First-principles data

compound  symmetry  case  method  remark  result  lab value
Ga2GeS  I-42d  -  r2SCAN, without spin-orbit coupling, averaged at 300 K, over all directions  -  direction-averaged hole mass 0.75 m_0  -
monoclinic Mg3NiGa3  No. 12  -  r²SCAN  -  modulus of elasticity in shear 29 GPa; elastic modulus 77 GPa  -
tetragonal Hf4MoN4  No. 87  -  r2SCAN+rVV10  -  enthalpy of formation -1.65 eV/atom  -
ZnBe3Te4  I-42m  -  r2SCAN+rVV10  -  theoretical density 5.27 g/cm^3; energy relative to competing phases 10 meV per atom; cohesive energy 3.39 eV/atom  -
tetragonal Al8Ge  No. 139  point defect Fe_i  r²SCAN  sensitive to the k-mesh, with the framework broken  interstitial iron binding energy -0.91 eV  -
orthorhombic LaBiO2I2(001) slab  No. 51  -  r2SCAN+rVV10  -  ionization potential (semilocal DFT) 6.73 eV; semi-local DFT electron affinity (EA) 3.80 eV  -
Ta3N5  Cmcm  -  r2SCANh  -  calculated smallest direct band-gap energy E_g,dir 2.46 eV; theoretical density 10.00 g/cm^3; energy relative to competing phases -122 meV per atom  density 9.85 g/cm³
rhombohedral Ca3UO6  No. 148  -  HSE06  -  calculated smallest direct band-gap energy E_g,dir 4.24 eV; theoretical density 4.96 g/cm^3; energy relative to competing phases -48 meV per atom  -
ZrRuSb  F-43m  (111) surface, sites: 1  RPA, on RPBE's structures  -  ΔE_H* (RPA) -0.95 eV  -
monoclinic VTeS  No. 12  -  r2SCAN+rVV10  -  atomic volume 21.7 Å3/atom  -
cubic AcAlO3  No. 221  -  HSE06 with spin-orbit coupling where it matters, at 300 K  -  m*_DOS,e (HSE06) 0.68 m_0  -
tetragonal LaAuSb2  No. 129  -  r2SCAN+rVV10  -  calculated band gap 0.00 eV  band gap 0 eV (a metal, no gap)
orthorhombic Sr2Pb  No. 62  -  r2SCAN+rVV10  -  atomic volume 38.4 Å3/atom  volume 38.47 Å³/atom (diffraction)
monoclinic Pb4(CO3)Br6·H2O(012) slab  No. 11  -  HSE06, as a correction to r2SCAN+rVV10  -  E_vac − E_VBM (HSE06) 6.66 eV; depth of the HSE06 conduction band minimum below the vacuum level 2.77 eV  -
triclinic Sr16GeSi7O32(001) slab  No. 1  -  r²SCAN  -  surface energy 0.97 J m⁻²  -
YSc3O6  P21/m  Ca on Sc's site  the study of a defect (r2SCAN, against HSE06's band edges, with one trapped carrier's self-interaction removed)  -  defect formation energy E_f (E_F at midgap, most favorable chemical potentials) 0.12 eV  -